Relaxed structures from a DFT study of Nb on Be's site in BeO (P63mc)

They can include metastable forms and reference structures, such as a clean host or a free molecule. Learned potentials proposed many of the starting structures, and made any amorphous part.

A periodic cell (Be51NbO52, charge +1, net moment 2 μB), relaxed in DD-RSH-CAM with forces of up to 0.11 eV/Å left:
104
Lattice="6.7271 6.991 0 -2.6908 9.3213 0 4.0363 2.3303 8.741" pbc="T T T"
Be 1.395 3.996 0.011
Be 5.285 6.115 0.013
Be 0.013 6.212 0
Be 2.687 6.227 0.002
Be -1.271 8.444 0.011
Be 1.337 8.535 0.001
Be 3.912 8.531 0.01
Be 0.134 10.844 0.013
Be 2.73 10.881 0.005
Be 5.342 11.007 0.011
Be 1.329 13.168 0.007
Be 4.013 13.238 0.005
O 0.001 6.214 1.649
O -1.343 8.544 1.646
O 1.342 8.545 1.649
O 4.033 8.545 1.646
O 5.387 10.886 1.647
O 1.348 3.886 1.652
O 4.03 3.874 1.661
O 2.694 6.217 1.656
O 5.368 6.212 1.653
O 0.006 10.868 1.653
O 2.703 10.879 1.654
O 4.028 13.215 1.654
O 6.727 8.545 1.836
Be 2.693 3.103 2.193
Be 1.345 5.448 2.189
Be 4.025 5.428 2.196
Be 0.007 7.763 2.192
Be 2.683 7.768 2.191
Be 5.357 7.758 2.243
Be -1.325 10.082 2.244
Be 1.359 10.091 2.188
Be 4.042 10.101 2.187
Be 6.726 10.126 2.244
Be 2.691 12.429 2.19
Be 5.383 12.442 2.189
Be 4.034 14.761 2.186
O 1.345 5.443 3.826
O 0.001 7.766 3.835
O 2.688 7.773 3.83
O 1.35 10.094 3.826
O 4.043 10.096 3.829
O 5.384 12.432 3.829
O 4.04 14.763 3.826
O 2.695 3.107 3.857
O 4.034 5.425 3.858
O 5.365 7.76 3.86
O 8.086 7.754 3.862
O 6.725 10.117 3.861
O 2.684 12.432 3.855
Be 4.051 13.213 4.349
Be 1.335 3.9 4.364
Be 4.035 3.881 4.356
Be 2.678 6.227 4.353
Be 5.393 6.215 4.364
Be 1.342 8.545 4.365
Be 4.03 8.545 4.375
Be 6.728 8.547 4.369
Be 0.006 10.857 4.364
Be 2.694 10.858 4.35
Be 5.375 10.884 4.374
Be 6.729 13.209 4.365
Be 5.386 15.525 4.377
O 2.675 6.242 5.991
O 5.406 6.23 5.997
O 4.037 8.54 6.021
O 9.407 8.517 5.998
O 1.337 8.555 6.017
O 6.731 8.552 6.019
O 2.696 10.846 5.991
O 5.371 10.879 6.021
O 8.047 10.89 5.998
O 4.068 13.208 5.99
O 6.74 13.21 6.017
O 5.378 15.52 6.025
O 4.035 3.884 6.178
Be 4.038 5.575 6.484
Be 8.054 7.739 6.547
Be 2.675 7.799 6.547
Be 5.395 7.788 6.546
Be 9.299 10.031 6.485
Be 1.339 10.098 6.54
Be 4.046 10.078 6.547
Be 6.703 10.101 6.545
Be 2.81 12.36 6.48
Be 5.416 12.429 6.546
Be 8.077 12.439 6.54
Be 4.041 14.749 6.543
Be 6.729 14.759 6.554
O 4.037 5.786 8.117
O 9.113 9.924 8.117
O 2.997 12.253 8.114
O 6.698 5.399 8.211
O 8.027 7.694 8.208
O 2.651 7.843 8.205
O 5.414 7.815 8.204
O 4.061 10.048 8.201
O 6.669 10.101 8.202
O 5.467 12.426 8.206
O 8.121 12.421 8.207
O 6.728 14.76 8.212
O 8.055 17.136 8.209
Nb 4.039 3.881 8.52

A periodic cell (Be51NbO52, net moment 3 μB), relaxed in DD-RSH-CAM with forces of up to 0.25 eV/Å left:
104
Lattice="6.7271 6.991 0 -2.6908 9.3213 0 4.0363 2.3303 8.741" pbc="T T T"
Be 1.404 3.987 0.004
Be 5.299 6.111 0.006
Be 0.075 10.85 -0.001
Be 2.737 10.868 0.004
Be 1.334 13.151 0.003
Be 4.016 13.236 0.002
O 4.032 8.54 1.644
O 5.394 10.891 1.646
O 1.359 3.895 1.663
O 4.036 3.865 1.665
O 0.005 6.214 1.65
O 2.704 6.218 1.659
O 5.367 6.2 1.664
O -1.343 8.542 1.651
O 1.34 8.545 1.652
O 0.008 10.869 1.659
O 2.71 10.874 1.654
O 4.03 13.211 1.657
O 6.716 8.553 1.879
Be 2.692 3.098 2.193
Be 1.352 5.446 2.185
Be 4.033 5.422 2.198
Be 0 7.767 2.185
Be 2.686 7.769 2.187
Be 5.372 7.757 2.237
Be -1.343 10.092 2.224
Be 1.353 10.094 2.181
Be 4.051 10.097 2.178
Be 6.735 10.115 2.237
Be 2.692 12.427 2.194
Be 5.386 12.442 2.187
Be 4.036 14.764 2.181
O 1.348 5.446 3.828
O 0.004 7.763 3.834
O 2.691 7.774 3.829
O 1.353 10.092 3.822
O 4.046 10.096 3.827
O 5.385 12.433 3.831
O 4.042 14.761 3.825
O 2.695 3.106 3.86
O 4.035 5.422 3.861
O 5.361 7.758 3.868
O 8.087 7.751 3.862
O 6.726 10.125 3.869
O 2.684 12.431 3.858
Be 1.337 3.899 4.367
Be 4.03 3.88 4.393
Be 2.684 6.226 4.355
Be 5.396 6.215 4.366
Be 1.344 8.544 4.362
Be 4.034 8.544 4.378
Be 6.73 8.547 4.364
Be 0.005 10.853 4.36
Be 2.694 10.86 4.354
Be 5.377 10.884 4.377
Be 4.048 13.213 4.356
Be 6.733 13.207 4.367
Be 5.388 15.526 4.374
O 2.676 6.249 5.987
O 5.423 6.237 5.989
O 1.339 8.548 6.009
O 4.039 8.543 6.024
O 9.409 8.501 5.985
O 6.74 8.554 6.019
O 2.691 10.845 5.988
O 5.365 10.881 6.022
O 8.042 10.889 5.995
O 4.068 13.209 5.988
O 6.745 13.203 6.02
O 5.388 15.513 6.018
O 4.023 3.891 6.158
Be 4.052 5.597 6.509
Be 9.28 10.006 6.507
Be 1.338 10.093 6.544
Be 2.796 12.368 6.516
Be 8.091 12.431 6.544
Be 4.048 14.749 6.548
Be 8.061 7.73 6.557
Be 2.678 7.8 6.551
Be 5.405 7.792 6.558
Be 4.035 10.085 6.559
Be 6.698 10.104 6.55
Be 5.409 12.431 6.558
Be 6.734 14.752 6.555
O 4.082 5.909 8.088
O 9.013 9.824 8.088
O 3.006 12.255 8.101
O 6.726 5.41 8.199
O 8.026 7.656 8.211
O 5.438 7.845 8.208
O 2.647 7.857 8.204
O 4.045 10.056 8.206
O 6.642 10.11 8.202
O 5.468 12.432 8.21
O 8.152 12.403 8.206
O 6.74 14.741 8.21
O 8.049 17.099 8.194
Nb 3.938 3.929 8.513
Be 4.055 8.554 8.736
Be 6.739 8.558 8.74
Be 2.725 10.83 8.737
Be 7.948 10.824 8.739
Be 5.353 10.874 8.739
Be 9.422 13.35 8.739

A periodic cell (Be51NbO52, charge -1), relaxed in DD-RSH-CAM with forces of up to 0.26 eV/Å left:
104
Lattice="6.7271 6.991 0 -2.6908 9.3213 0 4.0363 2.3303 8.741" pbc="T T T"
Be 1.372 3.986 0.025
Be 5.287 6.144 0.023
Be -1.272 8.474 0.022
Be 3.937 8.518 0.022
Be 0.108 10.83 0.024
Be 2.741 10.875 0.005
Be 5.366 10.994 0.027
Be 1.32 13.162 0.004
Be 4.012 13.25 0.005
O 1.356 3.9 1.663
O 4.032 3.872 1.656
O 0.003 6.21 1.658
O 2.695 6.224 1.657
O 5.368 6.203 1.662
O -1.339 8.53 1.662
O 1.337 8.545 1.658
O 4.019 8.549 1.663
O 0.018 10.867 1.662
O 2.705 10.876 1.656
O 5.376 10.897 1.666
O 4.03 13.217 1.656
O 6.727 8.549 1.83
Be 2.685 3.098 2.189
Be 1.349 5.443 2.193
Be 4.03 5.434 2.194
Be 0.001 7.765 2.197
Be 2.687 7.772 2.196
Be 5.393 7.779 2.194
Be -1.361 10.103 2.194
Be 1.353 10.095 2.192
Be 4.047 10.099 2.191
Be 6.727 10.087 2.196
Be 2.693 12.428 2.188
Be 5.383 12.438 2.196
Be 4.032 14.768 2.188
O 2.68 3.098 3.824
O 1.347 5.446 3.83
O 4.032 5.44 3.826
O 0.003 7.765 3.843
O 2.686 7.775 3.837
O 1.352 10.093 3.828
O 4.044 10.095 3.835
O 2.701 12.422 3.821
O 5.388 12.434 3.836
O 4.037 14.761 3.828
O 5.366 7.763 3.858
O 8.083 7.751 3.857
O 6.723 10.117 3.858
Be 1.339 3.89 4.367
Be 4.033 3.878 4.364
Be 2.689 6.219 4.367
Be 5.382 6.216 4.369
Be 1.343 8.549 4.378
Be 4.037 8.541 4.378
Be 6.728 8.546 4.359
Be -0.002 10.864 4.367
Be 2.695 10.868 4.363
Be 5.382 10.88 4.377
Be 4.042 13.21 4.362
Be 6.734 13.206 4.379
Be 5.38 15.531 4.38
O 4.038 3.871 5.941
O 2.673 6.242 5.991
O 5.408 6.23 5.995
O 4.037 8.537 6.025
O 9.407 8.513 5.991
O 1.335 8.555 6.021
O 6.733 8.552 6.02
O 2.695 10.841 5.988
O 5.37 10.879 6.023
O 8.044 10.892 5.992
O 4.07 13.209 5.986
O 6.742 13.208 6.022
O 5.377 15.518 6.025
Be 9.354 10.063 6.548
Be 2.754 12.392 6.544
Be 4.038 5.507 6.56
Be 8.064 7.748 6.555
Be 2.678 7.784 6.56
Be 5.395 7.773 6.557
Be 1.338 10.128 6.553
Be 4.035 10.086 6.561
Be 6.717 10.105 6.556
Be 5.402 12.432 6.559
Be 8.105 12.421 6.555
Be 4.014 14.736 6.555
Be 6.727 14.758 6.556
O 4.037 5.914 8.14
O 9.008 9.863 8.13
O 3.1 12.193 8.126
O 6.698 5.396 8.218
O 8.023 7.672 8.212
O 5.434 7.831 8.21
O 2.633 7.86 8.213
O 4.064 10.024 8.21
O 6.648 10.113 8.209
O 5.49 12.433 8.212
O 8.123 12.424 8.217
O 6.728 14.759 8.213
O 8.053 17.137 8.215
Nb 4.032 3.885 8.3
Be 4.051 8.53 8.739
Be 6.734 8.566 8.738
Be 5.361 10.87 8.738

A periodic cell (Be51NbO52, charge -2, net moment 1 μB), relaxed in DD-RSH-CAM with forces of up to 0.15 eV/Å left:
104
Lattice="6.7271 6.991 0 -2.6908 9.3213 0 4.0363 2.3303 8.741" pbc="T T T"
Be 5.311 6.115 0.017
Be 2.734 6.282 0.005
Be 4.055 8.54 0.01
Be 1.301 13.16 0.003
Be 1.415 4.07 0.083
Be 5.31 11.032 0.08
O -1.361 8.536 1.643
O 1.338 8.549 1.648
O -0.01 10.863 1.64
O 1.374 3.934 1.701
O 4.019 3.872 1.663
O -0.002 6.222 1.659
O 2.705 6.238 1.677
O 5.367 6.201 1.674
O 4.033 8.552 1.665
O 2.676 10.875 1.651
O 5.354 10.924 1.702
O 4.012 13.222 1.655
O 6.728 8.593 1.775
Be 2.68 3.098 2.198
Be 4.029 5.43 2.222
Be 1.35 5.472 2.227
Be -0.011 7.78 2.185
Be 2.696 7.785 2.193
Be 5.4 7.795 2.175
Be -1.379 10.114 2.176
Be 1.335 10.098 2.174
Be 4.032 10.104 2.181
Be 6.724 10.117 2.203
Be 2.682 12.419 2.179
Be 5.371 12.456 2.207
Be 4.019 14.768 2.19
O 2.668 3.08 3.818
O -0.015 7.786 3.819
O 2.685 7.786 3.831
O 5.368 7.767 3.846
O 8.057 7.754 3.833
O 1.338 10.091 3.814
O 4.044 10.086 3.825
O 2.71 12.396 3.799
O 5.371 12.438 3.825
O 4.019 14.759 3.832
O 4.026 5.409 3.875
O 1.343 5.464 3.853
O 6.72 10.126 3.855
Be 4.041 3.795 4.404
Be 1.341 3.906 4.378
Be 2.681 6.232 4.396
Be 5.363 6.219 4.388
Be 1.325 8.545 4.365
Be 4.038 8.543 4.377
Be 6.724 8.558 4.362
Be -0.021 10.848 4.369
Be 2.695 10.838 4.351
Be 5.38 10.889 4.373
Be 4.031 13.202 4.356
Be 6.708 13.225 4.42
Be 5.358 15.533 4.381
O 4.084 3.462 5.923
O 5.401 6.294 6.013
O 2.692 6.351 5.99
O 1.303 8.549 6.001
O 4.054 8.545 6.028
O 6.737 8.581 6.016
O 2.735 10.736 5.972
O 5.381 10.883 6.017
O 8.084 10.856 5.982
O 4.016 13.191 5.972
O 6.591 13.287 5.968
O 5.317 15.53 6.02
O 6.68 17.753 5.983
Be 9.367 10.01 6.528
Be 1.318 10.078 6.527
Be 2.777 12.285 6.458
Be 5.405 12.46 6.527
Be 6.678 14.73 6.53
Be 8.043 7.732 6.557
Be 2.637 7.831 6.564
Be 5.42 7.825 6.566
Be 4.064 10.066 6.559
Be 6.747 10.145 6.557
Be 3.964 14.732 6.551
Be 4.021 5.802 6.729
Be 8.731 12.122 6.814
O 9.089 9.795 8.125
O 2.962 12.178 8.081
Nb 4.006 4.119 8.165
O 6.659 5.401 8.219
O 8.013 7.668 8.223
O 2.593 7.905 8.215
O 5.477 7.904 8.221
O 4.068 10.043 8.213
O 6.699 10.153 8.21
O 5.416 12.437 8.2
O 6.683 14.768 8.208
O 8.037 17.096 8.194
O 4.052 6.129 8.288
O 8.052 12.492 8.263
Be 4.044 8.545 8.739
Be 2.716 10.797 8.729
Be 5.379 10.882 8.726
Be 4.063 13.143 8.726
Be 6.72 13.215 8.708
Be 8.009 15.579 8.736

A periodic cell (Be51NbO52, charge -3), relaxed in DD-RSH-CAM with forces of up to 0.28 eV/Å left:
104
Lattice="6.7271 6.991 0 -2.6908 9.3213 0 4.0363 2.3303 8.741" pbc="T T T"
Be 5.313 6.102 0.008
Be 4.375 8.708 0.04
Be 1.409 4.088 0.079
Be 5.329 10.542 0.14
O -1.355 8.525 1.643
O 1.343 8.551 1.646
O -0.008 10.861 1.647
O 4.013 13.214 1.646
O 1.373 3.932 1.704
O 4.015 3.878 1.665
O -0.003 6.214 1.655
O 2.706 6.242 1.678
O 5.368 6.198 1.674
O 4.042 8.556 1.693
O 2.662 10.886 1.667
O 5.349 10.89 1.736
O 6.76 8.566 1.811
Be 2.676 3.1 2.198
Be 4.026 5.438 2.218
Be 1.348 5.472 2.219
Be -0.004 7.769 2.172
Be 2.705 7.791 2.176
Be 5.411 7.801 2.177
Be -1.366 10.099 2.186
Be 1.338 10.096 2.175
Be 4.023 10.099 2.204
Be 6.722 10.095 2.206
Be 2.682 12.423 2.179
Be 5.368 12.433 2.171
Be 4.021 14.758 2.18
O 2.667 3.079 3.819
O 8.067 7.743 3.84
O -0.015 7.784 3.809
O 2.686 7.785 3.832
O 5.371 7.762 3.85
O 1.337 10.089 3.816
O 4.035 10.089 3.84
O 2.702 12.4 3.805
O 5.366 12.437 3.813
O 4.018 14.757 3.829
O 4.023 5.412 3.875
O 1.338 5.465 3.851
O 6.722 10.123 3.863
Be 4.034 3.801 4.411
Be 1.337 3.909 4.388
Be 2.675 6.235 4.41
Be 5.36 6.219 4.394
Be 1.326 8.54 4.363
Be 4.04 8.541 4.381
Be 6.727 8.555 4.365
Be -0.019 10.843 4.369
Be 2.691 10.839 4.359
Be 5.38 10.892 4.373
Be 4.029 13.2 4.352
Be 6.696 13.227 4.41
Be 5.36 15.527 4.382
O 4.069 3.475 5.931
O 5.396 6.294 6.014
O 2.693 6.353 5.995
O 1.29 8.551 5.987
O 4.067 8.555 6.014
O 6.74 8.581 6.007
O 2.727 10.742 5.977
O 5.377 10.898 6.008
O 8.082 10.861 5.982
O 3.999 13.195 5.97
O 6.565 13.3 5.95
O 5.308 15.534 6.016
O 6.678 17.747 5.971
Be 9.353 10.004 6.529
Be 1.313 10.072 6.534
Be 2.763 12.288 6.468
Be 5.395 12.467 6.53
Be 6.671 14.735 6.53
Be 8.037 7.737 6.557
Be 2.636 7.84 6.587
Be 5.423 7.832 6.569
Be 4.068 10.07 6.565
Be 6.747 10.155 6.587
Be 3.956 14.737 6.553
Be 4.011 5.819 6.762
Be 8.701 12.144 6.86
O 9.12 9.757 8.092
O 2.961 12.179 8.088
Nb 3.997 4.127 8.167
O 6.652 5.405 8.219
O 8.006 7.674 8.218
O 5.49 7.91 8.215
O 2.624 8.001 8.15
O 4.081 10.058 8.211
O 6.679 10.141 8.182
O 5.387 12.456 8.199
O 7.91 12.579 8.214
O 6.659 14.804 8.203
O 8.033 17.102 8.194
O 4.067 6.156 8.283
Be 4.02 8.531 8.707
Be 6.77 8.654 8.725
Be 2.727 10.789 8.72
Be 5.406 10.881 8.707
Be 4.052 13.14 8.729
Be 6.666 13.26 8.712
Be 5.327 15.508 8.739
Be 8.046 15.56 8.709

A periodic cell (Be51NbO52, charge -4, net moment 1 μB), relaxed in DD-RSH-CAM with forces of up to 0.20 eV/Å left:
104
Lattice="6.7271 6.991 0 -2.6908 9.3213 0 4.0363 2.3303 8.741" pbc="T T T"
Be 1.419 4.043 0.082
Be 5.328 10.5 0.137
O 0.008 6.197 1.646
O -1.347 8.507 1.647
O 1.354 8.546 1.641
O 4.023 13.206 1.648
O 1.379 3.927 1.719
O 4.034 3.881 1.676
O 2.718 6.235 1.675
O 5.379 6.193 1.674
O 4.044 8.549 1.683
O -0.005 10.852 1.657
O 2.667 10.883 1.664
O 5.344 10.875 1.741
O 6.753 8.555 1.78
Be 2.688 3.097 2.186
Be 4.04 5.428 2.223
Be 1.357 5.465 2.216
Be 0.006 7.754 2.166
Be 2.713 7.782 2.172
Be 5.409 7.792 2.175
Be -1.363 10.092 2.175
Be 1.342 10.093 2.167
Be 4.022 10.094 2.201
Be 6.725 10.091 2.198
Be 2.688 12.421 2.18
Be 5.374 12.424 2.167
Be 4.032 14.749 2.191
O 2.67 3.077 3.808
O 0.008 7.773 3.787
O 2.701 7.783 3.822
O 5.383 7.771 3.837
O 8.069 7.755 3.814
O 1.346 10.087 3.808
O 4.038 10.09 3.839
O 2.705 12.398 3.806
O 5.368 12.434 3.812
O 4.027 14.754 3.831
O 4.037 5.406 3.882
O 1.351 5.462 3.85
O 6.727 10.124 3.855
Be 4.031 3.786 4.415
Be 1.347 3.909 4.38
Be 2.692 6.234 4.41
Be 5.387 6.227 4.403
Be 1.334 8.535 4.359
Be 4.052 8.543 4.38
Be 6.741 8.556 4.363
Be -0.016 10.837 4.359
Be 2.694 10.841 4.369
Be 5.384 10.895 4.376
Be 4.029 13.21 4.375
Be 6.701 13.229 4.407
Be 5.382 15.534 4.409
O 4.023 3.418 5.923
O 6.561 13.3 5.94
O 2.698 6.362 5.988
O 5.395 6.363 5.992
O 1.327 8.551 5.968
O 4.088 8.567 6.002
O 6.762 8.599 5.999
O 2.732 10.732 5.981
O 5.388 10.899 6.01
O 8.096 10.865 5.976
O 3.969 13.155 5.974
O 5.445 15.596 5.952
O 6.689 17.752 5.957
Be 8.061 7.7 6.531
Be 9.341 9.956 6.497
Be 1.322 10.061 6.523
Be 2.736 12.284 6.509
Be 5.379 12.494 6.533
Be 6.652 14.758 6.498
Be 5.455 7.845 6.564
Be 2.65 7.852 6.575
Be 4.078 10.071 6.565
Be 6.762 10.163 6.573
Be 6.025 5.123 6.814
Be 4.033 5.848 6.781
Be 8.722 12.161 6.857
O 2.634 8.043 8.125
O 9.159 9.75 8.083
O 2.973 12.109 8.117
Nb 4.01 4.14 8.155
O 8.033 7.684 8.215
O 5.52 7.907 8.207
O 4.119 10.044 8.21
O 6.724 10.156 8.187
O 5.38 12.462 8.2
O 7.908 12.586 8.205
O 6.687 14.807 8.198
O 8.036 17.091 8.19
O 6.733 5.448 8.274
O 4.036 6.211 8.337
Be 9.369 8.425 8.738
Be 4.043 8.505 8.69
Be 6.798 8.64 8.715
Be 2.738 10.745 8.726
Be 5.42 10.89 8.701
Be 8.359 11.005 8.737
Be 4.003 13.156 8.732
Be 6.662 13.271 8.693
Be 5.358 15.516 8.71
Be 8.052 15.555 8.696

A periodic cell (Be51NbO52, charge -5), relaxed in DD-RSH-CAM:
104
Lattice="6.7271 6.991 0 -2.6908 9.3213 0 4.0363 2.3303 8.741" pbc="T T T"
Be 1.389 3.51 0.145
Be 5.331 10.509 0.141
O 0.013 6.183 1.643
O -1.35 8.497 1.648
O 1.349 8.542 1.636
O 4.05 3.884 1.691
O 2.713 6.225 1.668
O 5.375 6.186 1.68
O 4.034 8.542 1.689
O -0.011 10.853 1.682
O 2.663 10.883 1.663
O 4.032 13.202 1.65
O 1.388 3.879 1.757
O 6.718 8.521 1.816
O 5.341 10.869 1.75
Be 1.332 10.092 2.147
Be 2.701 3.083 2.211
Be 1.36 5.435 2.177
Be 4.035 5.425 2.221
Be 0.009 7.743 2.152
Be 2.7 7.773 2.161
Be 5.391 7.776 2.189
Be -1.37 10.092 2.174
Be 4.016 10.091 2.195
Be 6.726 10.064 2.199
Be 2.695 12.418 2.182
Be 5.383 12.418 2.164
Be 4.033 14.745 2.195
O 2.684 3.077 3.829
O 1.352 5.457 3.845
O 0.01 7.768 3.779
O 2.695 7.778 3.814
O 5.373 7.764 3.847
O 8.073 7.754 3.817
O 1.347 10.084 3.803
O 4.036 10.089 3.832
O 2.709 12.397 3.811
O 5.372 12.432 3.814
O 4.029 14.753 3.836
O 4.035 5.409 3.884
O 6.726 10.121 3.862
Be 4.039 3.796 4.425
Be 1.35 3.91 4.383
Be 2.688 6.233 4.411
Be 5.385 6.226 4.421
Be 1.334 8.535 4.35
Be 4.045 8.543 4.378
Be 6.743 8.556 4.363
Be -0.01 10.836 4.361
Be 2.694 10.837 4.363
Be 5.385 10.892 4.38
Be 4.034 13.209 4.387
Be 6.704 13.227 4.407
Be 5.389 15.537 4.404
O 4.037 3.456 5.934
O 6.557 13.307 5.939
O 5.465 15.613 5.939
O 2.701 6.372 5.987
O 5.399 6.363 5.998
O 1.327 8.557 5.956
O 4.076 8.578 5.98
O 6.782 8.61 5.981
O 2.727 10.733 5.966
O 5.39 10.896 6.006
O 8.106 10.877 5.98
O 3.967 13.156 5.977
O 6.704 17.769 5.959
Be 8.068 7.712 6.532
Be 9.357 9.974 6.509
Be 1.324 10.064 6.525
Be 2.736 12.281 6.516
Be 6.656 14.764 6.499
Be 2.655 7.865 6.562
Be 5.462 7.864 6.573
Be 4.077 10.074 6.57
Be 6.769 10.173 6.577
Be 5.37 12.503 6.561
Be 4.045 5.885 6.826
Be 6.059 5.151 6.862
Be 8.738 12.179 6.869
O 5.506 8.03 8.117
O 2.638 8.068 8.102
O 9.168 9.758 8.09
O 2.9 12.063 8.092
Nb 4.023 4.156 8.173
O 6.882 5.521 8.226
O 8.051 7.716 8.209
O 4.111 10.056 8.208
O 6.756 10.2 8.192
O 5.373 12.456 8.183
O 7.913 12.608 8.206
O 6.719 14.818 8.195
O 8.024 17.081 8.192
O 4.036 6.268 8.358
Be 9.371 8.436 8.737
Be 4.084 8.475 8.652
Be 6.772 8.638 8.684
Be 2.734 10.72 8.718
Be 5.409 10.921 8.679
Be 8.325 10.993 8.726
Be 3.733 13.298 8.74
Be 6.635 13.269 8.671
Be 5.414 15.561 8.715
Be 8.063 15.552 8.689

A periodic cell (Be51NbO52, charge -3, net moment 2 μB), relaxed in DD-RSH-CAM with forces of up to 0.21 eV/Å left:
104
Lattice="6.7271 6.991 0 -2.6908 9.3213 0 4.0363 2.3303 8.741" pbc="T T T"
Be 5.323 6.124 0.004
Be -1.322 8.473 0.001
Be 3.982 8.486 0.033
Be 1.41 4.022 0.071
Be 5.312 11.074 0.135
O 4.048 3.868 1.64
O 2.699 6.241 1.632
O 1.333 8.54 1.646
O 0.002 10.852 1.647
O 2.684 10.852 1.625
O 4.037 13.223 1.626
O 1.407 3.936 1.728
O 0.002 6.206 1.653
O 5.388 6.205 1.661
O -1.351 8.524 1.671
O 4.024 8.543 1.688
O 5.314 10.927 1.776
O 6.747 8.575 1.922
Be 4.037 5.453 2.148
Be 2.722 12.402 2.12
Be 2.678 3.082 2.157
Be 1.358 5.459 2.212
Be -0.008 7.763 2.188
Be 2.685 7.775 2.189
Be 5.399 7.784 2.217
Be -1.351 10.098 2.222
Be 1.34 10.093 2.171
Be 4.017 10.098 2.218
Be 6.735 10.135 2.237
Be 5.372 12.458 2.228
Be 4.032 14.762 2.184
O 2.647 3.062 3.742
O 4.03 5.449 3.745
O 2.756 12.383 3.704
O 1.341 5.462 3.834
O -0.003 7.779 3.823
O 2.679 7.782 3.821
O 1.348 10.094 3.812
O 5.377 12.447 3.843
O 4.032 14.753 3.818
O 8.085 7.742 3.873
O 5.358 7.765 3.863
O 4.031 10.083 3.855
O 6.717 10.14 3.884
Be 4.049 3.823 4.101
Be 1.35 3.906 4.377
Be 2.681 6.221 4.362
Be 5.373 6.211 4.353
Be 1.334 8.546 4.373
Be 4.026 8.539 4.39
Be 6.73 8.554 4.364
Be 0.002 10.869 4.376
Be 2.688 10.873 4.382
Be 5.372 10.892 4.392
Be 4.025 13.2 4.367
Be 6.718 13.22 4.43
Be 5.372 15.526 4.398
O 4.082 3.717 5.565
O 2.727 6.262 5.932
O 5.397 6.227 5.951
O 1.326 8.536 5.999
O 4.036 8.538 6.023
O 6.73 8.56 6.011
O 2.688 10.812 5.988
O 5.366 10.88 6.022
O 8.074 10.861 5.977
O 4.02 13.207 5.985
O 6.593 13.281 5.978
O 5.347 15.547 6.024
O 6.729 17.824 5.987
Be 4.107 5.121 6.362
Be 2.757 3.183 6.518
Be 2.676 7.743 6.536
Be 5.383 7.751 6.539
Be 8.075 7.764 6.547
Be 1.342 10.11 6.527
Be 6.743 10.132 6.541
Be 5.383 12.46 6.528
Be 6.696 14.73 6.524
Be 4.012 10.1 6.553
Be 2.613 12.601 6.6
Be 3.952 14.728 6.57
Be 8.765 12.117 6.811
O 6.732 5.423 8.23
O 8.033 7.662 8.21
O 2.603 7.878 8.191
O 5.467 7.858 8.184
O 9.045 9.805 8.183
O 4.052 10.028 8.211
O 6.664 10.136 8.203
O 2.947 12.194 8.19
O 5.427 12.427 8.197
O 6.723 14.743 8.202
O 8.043 17.089 8.195
O 8.128 12.43 8.289
Nb 3.916 4.127 8.393
O 4.021 6.071 8.546
Be 4.049 8.508 8.715
Be 6.756 8.583 8.706
Be 5.35 10.875 8.715
Be 4.045 13.156 8.729
Be 6.748 13.18 8.693
Be 5.37 15.484 8.723
Be 8.034 15.577 8.71

A periodic cell (Be51NbO52, charge -2, net moment 3 μB), relaxed in DD-RSH-CAM with forces of up to 0.33 eV/Å left:
104
Lattice="6.7271 6.991 0 -2.6908 9.3213 0 4.0363 2.3303 8.741" pbc="T T T"
Be 5.316 6.097 0.004
Be 2.745 6.289 0
Be 1.327 13.164 0.004
Be 1.466 4.054 0.063
Be 5.357 10.969 0.056
O -1.361 8.539 1.643
O 1.335 8.553 1.645
O -0.011 10.871 1.648
O 1.384 3.929 1.7
O 4.03 3.876 1.673
O 0.003 6.219 1.656
O 2.711 6.24 1.675
O 5.365 6.2 1.669
O 4.026 8.55 1.662
O 2.676 10.885 1.661
O 5.366 10.919 1.695
O 4.017 13.221 1.657
O 6.708 8.582 1.772
Be 2.687 3.101 2.201
Be 4.029 5.428 2.224
Be 1.354 5.468 2.218
Be -0.009 7.778 2.178
Be 2.69 7.787 2.189
Be 5.382 7.785 2.19
Be -1.377 10.113 2.169
Be 1.335 10.102 2.171
Be 4.034 10.107 2.173
Be 6.725 10.119 2.199
Be 2.684 12.424 2.192
Be 5.374 12.453 2.198
Be 4.021 14.767 2.187
O 2.675 3.083 3.833
O 1.341 5.463 3.849
O -0.016 7.787 3.814
O 2.683 7.788 3.829
O 8.054 7.754 3.825
O 1.338 10.091 3.813
O 4.043 10.087 3.824
O 2.7 12.404 3.823
O 5.368 12.436 3.824
O 4.018 14.759 3.832
O 4.021 5.409 3.882
O 5.362 7.76 3.853
O 6.719 10.123 3.851
Be 4.036 3.807 4.428
Be 1.337 3.908 4.374
Be 2.673 6.237 4.392
Be 5.36 6.208 4.398
Be 1.324 8.545 4.362
Be 4.034 8.543 4.38
Be 6.721 8.555 4.359
Be -0.021 10.841 4.35
Be 2.695 10.841 4.354
Be 5.377 10.889 4.373
Be 4.031 13.204 4.366
Be 6.705 13.226 4.416
Be 5.359 15.532 4.375
O 4.071 3.522 5.99
O 5.381 6.254 6.027
O 2.678 6.358 5.988
O 4.054 8.543 6.029
O 1.306 8.554 5.999
O 6.734 8.572 6.01
O 2.727 10.753 5.977
O 5.377 10.885 6.016
O 8.075 10.853 5.978
O 4.013 13.196 5.982
O 6.591 13.289 5.964
O 5.323 15.534 6.011
O 6.683 17.75 5.964
Be 9.326 9.959 6.484
Be 1.324 10.077 6.529
Be 2.777 12.289 6.498
Be 5.406 12.466 6.538
Be 6.685 14.731 6.531
Be 8.04 7.726 6.558
Be 2.636 7.838 6.567
Be 5.419 7.813 6.575
Be 4.062 10.069 6.562
Be 6.733 10.143 6.557
Be 3.989 14.737 6.557
Be 3.969 5.797 6.732
Be 8.69 12.142 6.829
O 9.054 9.755 8.082
O 2.997 12.196 8.092
Nb 3.914 4.078 8.238
O 6.728 5.43 8.211
O 8.022 7.66 8.22
O 2.613 7.885 8.21
O 5.499 7.918 8.216
O 4.068 10.041 8.211
O 6.693 10.162 8.207
O 5.419 12.448 8.204
O 6.702 14.779 8.207
O 8.049 17.089 8.19
O 4.132 6.127 8.265
O 8.007 12.513 8.258
Be 4.057 8.536 8.734
Be 2.726 10.816 8.721
Be 5.373 10.894 8.721
Be 8.072 10.889 8.736
Be 4.05 13.17 8.715
Be 6.707 13.233 8.715
Be 8.033 15.566 8.734
